Simulation summary

According to vdW-DF2, Y₅Si₃ (#193) has a lattice parameter a of 8.556 Å and a c of 6.513 Å. In experiments on Y5Si3 (P63/mcm), a = 8.42 Å.
According to BEEF-vdW, cubic CdTe (remark: without LO-TO splitting) has a highest optical phonon frequency at Γ of 127 cm⁻¹. Experiment gives it a highest zone-centre phonon of 141 cm⁻¹ (Raman scattering).
According to HSE06+D3, half-Heusler HfCoSb has a G_iso of 106 GPa, a Young's modulus (isotropic average) of 264 GPa, a Poisson coefficient ν in the isotropic approximation of 0.248, an elastic stiffness coefficient c11 of 346 GPa, an elastic stiffness coefficient c12 of 88.7 GPa and an elastic stiffness coefficient c13 of 88.7 GPa. As measured, HfCoSb (F-43m) has a Young's modulus of 192 GPa (half-Heusler, polycrystal, spark plasma sintered, PEM).
According to DFT (PBE), CuP₂ (#14) has a unit-cell parameter b of 4.831 Å, a c of 7.549 Å and a beta of 112.60 deg. Experimentally, it has a = 5.8, b = 4.806, c = 7.526 Å (X-ray diffraction, on the paper's own axes).
According to vdW-DF-cx, Cu2CdSiS4 (Pmn21) has an E_form of -0.54 eV atom⁻¹.
At the DD-RSH-CAM with spin-orbit coupling level, β-LiGaO₂ (at the r2SCAN geometry) shows a calculated energy band gap of 7.16 eV. Experiment gives it a band gap of 5.6 eV (orthorhombic).
At the HSE06+D3 level, Ruddlesden-Popper Sr2TiO4 (I4/mmm) shows a calculated energy band gap of 3.63 eV. When it is measured, the band gap is 3.46 eV (K2MgF4-type layered perovskite, powder, diffuse reflectance spectroscopy).
At the HSE06+D3 level, cubic perovskite SrGeO₃ shows a bulk elastic modulus of 207 GPa. In experiments on it, the bulk modulus is 194 GPa (powder X-ray diffraction in a diamond anvil cell).
At the HSE06 hybrid DFT level, Li₂In₂GeSe₆ (#9) shows a calculated energy band gap of 2.18 eV. In the lab, it shows a band gap of 2.3 eV (powder).
At the revPBE level, Ca₃Al₂Si₃O₁₂ (#230) shows an elastic stiffness coefficient c33 of 271 GPa, an elastic stiffness coefficient c44 of 90.3 GPa and an elastic stiffness coefficient c66 of 90.3 GPa. When it is measured, the C44 is 104.6 GPa (grossular, garnet, single crystal, 298 K, 99 mol% grossular).
According to BLYP, Li₃Al₂ (#166) has a lattice parameter a of 4.493 Å and a c of 14.235 Å. In experiments on it, a = 4.508, c = 14.259 Å.
At the DFT (PBE) level, trirutile-type MgTa₂O₆ (remark: of the electrons alone, at long wavelengths) shows a refractive index of 2.25 and an optical birefringence of 0.101. Measurements on it find a refractive index of 2.18 (along c, direct focusing in a polarizing microscope).
According to revPBE, L21 Co₂FeGe has a magnetic moment per atom of 1.44 μB per atom. When it is measured, the saturation moment per atom is 1.42 μB (polycrystal, saturation magnetisation at 5 K).
According to r2SCAN meta-GGA, CuFeS2 (I-42d) has an E_form of -0.54 eV atom⁻¹. In the lab, CuFeS2 (I-42d) shows a formation enthalpy of -190.4 kJ/mol, or -0.4933 eV/atom (tetragonal, 298 K).
At the r²SCAN-L level, tetragonal Nb₅Ge₃ shows an E_form of -0.48 eV atom⁻¹.
At the revPBE level, Mg₃Sb₂ (#164) shows an E_form of -0.38 eV atom⁻¹. When it is measured, the formation enthalpy is -68 kcal/mol.
According to AM05, cubic LiI has a lattice parameter a of 5.977 Å. When it is measured, a = 6.04 Å.
According to DFT (PBE), powellite (CaMoO₄) has a V/N of 13.4 Å³ per atom. In experiments on CaMoO4 (I41/a), the volume is 12.98 Å³/atom (diffraction).
At the PBE0 level, sillenite Bi₁₂TiO₂₀ (at the r2SCAN geometry) shows a calculated energy band gap of 4.22 eV. Experimentally, Bi12TiO20 (I23) has an optical gap of 2.9 eV (sillenite, approximate absorption edge).
At the optB88-vdW level, CdSc₂S₄ thiospinel shows a lattice parameter a of 10.783 Å. When CdSc2S4 (Fd-3m) is measured, a = 10.733 Å (spinel).
At the vdW-DF2 level, Na₃Li(SO₄)₂·6H₂O (#161) shows a V/N of 10.0 Å³ per atom.
According to SCAN, smithsonite (ZnCO₃) has an E_form of -1.59 eV atom⁻¹. In experiments on ZnCO3 (R-3c), the formation enthalpy is -812.78 kJ/mol (298.15 K).
According to rev-vdW-DF2, IrS₂ (#62) has a V/N of 16.9 Å³ per atom. In the lab, IrS2 (Pnma) shows a volume of 16.54 Å³/atom (diffraction).
According to B3LYP, arcanite (K₂SO₄) has an E_form of -1.95 eV atom⁻¹. When it is measured, the formation enthalpy is -1438 kJ/mol, or -2.129 eV/atom (orthorhombic).
According to HSE06 hybrid DFT, NaB₃O₅ (#14) has a calculated direct gap Eg^dir of 7.03 eV.
At the rev-vdW-DF2 level, LaCuOS (#129) shows a V/N of 16.7 Å³ per atom. Measurements on it find a volume of 17.00 Å³/atom (diffraction).
According to r²SCAN+rVV10, orthorhombic PtSi (#62) has an E_form of -0.69 eV atom⁻¹. Experimentally, it has a formation enthalpy of -120 kJ/mol (298.15 K).
At the B3LYP level, green phase BaDy₂CuO₅ shows a V/N of 14.1 Å³ per atom. As measured, it has a volume of 13.81 Å³/atom (diffraction).
According to vdW-DF2, Ca₄GdO(BO₃)₃ (#8) has a Gd spin moment of 6.79 Bohr magnetons.
According to revPBE+D3, Ni (#225) has a V/N of 10.4 Å³ per atom. Experiment gives Ni (Fm-3m) a volume of 10.94 Å³/atom (diffraction).
At the RPBE level, B4C (Cm) shows a lattice parameter a of 8.828 Å, a unit-cell parameter b of 5.637 Å, a c of 5.088 Å and a beta of 118.87 deg.
According to r²SCAN, corrected for spin-orbit coupling, YAu₃ (#59) has an E_form of -0.76 eV atom⁻¹.